According to DFT (PBEsol), Al$_{4}$NP$_{2}$As (Cm) has a lattice parameter a of 12.27 Å, a b-axis length of 3.709 Å and a unit-cell edge length c of 6.418 Å.
At the r2SCAN meta-GGA level, the point defect Mg$_{Al}$ (site 1 of 2) in ordered Ga$_{0.5}$Al$_{0.5}$P (Pmm2) (1/6 substitution) shows a lattice parameter a of 3.878 Å, a b-axis length of 11.64 Å, a unit-cell edge length c of 5.503 Å, a doped-site bond distance d$_{avg}$, averaged over the 4 nearest neighbours of 2.493 Å and a per-atom volume change ΔV/V$_{0}$ of 1.367 %.
At the r2SCAN meta-GGA level, Sn substituting for Ge (6-fold site) in Al6Ge5 (R-3c) (1 in 20) shows a lattice parameter a of 11.48 Å, a unit-cell edge length c of 11.70 Å, a doped-site bond distance d$_{avg}$, averaged over the 6 nearest neighbours of 2.741 Å and a per-atom volume change ΔV/V$_{0}$ of 1.235 %.
According to r2SCAN meta-GGA, the point defect Na$_{Ir}$ in D019 WIr$_{3}$ (P6$_{3}$/mmc) (1/18 substitution) has a lattice parameter a of 5.519 Å, a unit-cell edge length c of 4.407 Å, a doped-site bond distance d$_{avg}$, averaged over the 12 nearest neighbours of 2.762 Å and a per-atom volume change ΔV/V$_{0}$ of 0.560 %.
According to r2SCAN meta-GGA, the point defect Ti$_{Co}$ in C15 TaCo$_{2}$ (Fd-3m) (1/16 substitution) has a lattice parameter a of 6.801 Å, a doped-site bond distance d$_{avg}$, averaged over the 6 nearest neighbours of 2.425 Å and a per-atom volume change ΔV/V$_{0}$ of 2.006 %.
According to DFT (PBEsol), ordered PbS$_{0.75}$Te$_{0.25}$ (Amm2) has a lattice parameter a of 4.274 Å, a b-axis length of 12.09 Å and a unit-cell edge length c of 8.570 Å.
At the r2SCAN meta-GGA level, Ca3PtGa3Sn2 (P31m) shows a lattice parameter a of 7.245 Å and a unit-cell edge length c of 4.452 Å.
According to r2SCAN meta-GGA, the point defect Ge$_{As}$ (site 5 of 6) in In$_{3}$Ga$_{4}$PAs$_{6}$ (Cm) (with 5.56% germanium) has a lattice parameter a of 18.06 Å, a b-axis length of 4.098 Å, a unit-cell edge length c of 10.09 Å and a per-atom volume change ΔV/V$_{0}$ of -0.051 %.
According to r2SCAN meta-GGA, the point defect C$_{Ge}$ (next to 2 Si and 2 Sn) in Sn$_{3}$Ge$_{2}$Si$_{7}$ (Pm) (1/4 substitution) has a lattice parameter a of 6.977 Å, a b-axis length of 4.009 Å, a unit-cell edge length c of 9.732 Å, a doped-site bond distance d$_{avg}$, averaged over the 4 nearest neighbours of 2.140 Å and a per-atom volume change ΔV/V$_{0}$ of -4.613 %.
At the r2SCAN meta-GGA level, La substituting for Sc (site 2 of 2) in Y3ScO6 (R-3) (1 in 4) shows a lattice parameter a of 9.605 Å, a unit-cell edge length c of 10.90 Å, a doped-site bond distance d$_{avg}$, averaged over the 6 nearest neighbours of 2.379 Å and a per-atom volume change ΔV/V$_{0}$ of 2.660 %.
At the r2SCAN meta-GGA level, the point defect Si$_{As}$ (site 1 of 2) in In$_{3}$PAsSb (Pm) (1/4 substitution) shows a lattice parameter a of 7.611 Å, a b-axis length of 4.315 Å, a unit-cell edge length c of 10.77 Å, a doped-site bond distance d$_{avg}$, averaged over the 4 nearest neighbours of 2.562 Å and a per-atom volume change ΔV/V$_{0}$ of -0.626 %.
At the r2SCAN meta-GGA level, the point defect S$_{At}$ in AgIn$_{2}$Po$_{3}$At (P1) (1/4 substitution) shows a lattice parameter a of 4.496 Å, a b-axis length of 7.894 Å, a unit-cell edge length c of 8.067 Å, a doped-site bond distance d$_{avg}$, averaged over the 2 nearest neighbours of 2.378 Å and a per-atom volume change ΔV/V$_{0}$ of -3.879 %.
According to r2SCAN meta-GGA, Sc4HfN4 (I4/m) has a lattice parameter a of 7.164 Å, a unit-cell edge length c of 4.512 Å, a density of 5.943 g/cm^3, a mean distance to the closest neighbouring atom of 2.164 Å and a mean Sc–neighbor distance (5 nearest neighbors) of 2.255 Å.
At the HSE06 hybrid DFT level, kyanite (Al$_{2}$SiO$_{5}$) shows a lattice parameter a of 5.572 Å, a b-axis length of 7.125 Å and a unit-cell edge length c of 7.849 Å. Experimentally, it has a = 7.126, b = 7.852, c = 5.572 Å (single crystal, single-crystal X-ray diffraction, on the paper's own axes).
According to r2SCAN meta-GGA, Co$_{4}$NiSi$_{5}$ (P4/m) has a lattice parameter a of 6.302 Å and a unit-cell edge length c of 2.648 Å.
At the HSE06 hybrid DFT level, the point defect C$_{Si}$ (7-fold site) in Fe$_{3}$Al$_{2}$Si$_{3}$ (P-1) (with 16.7% carbon) shows a lattice parameter a of 4.451 Å, a b-axis length of 6.259 Å, a unit-cell edge length c of 7.268 Å, a doped-site bond distance d$_{avg}$, averaged over the 7 nearest neighbours of 2.255 Å and a per-atom volume change ΔV/V$_{0}$ of -3.370 %.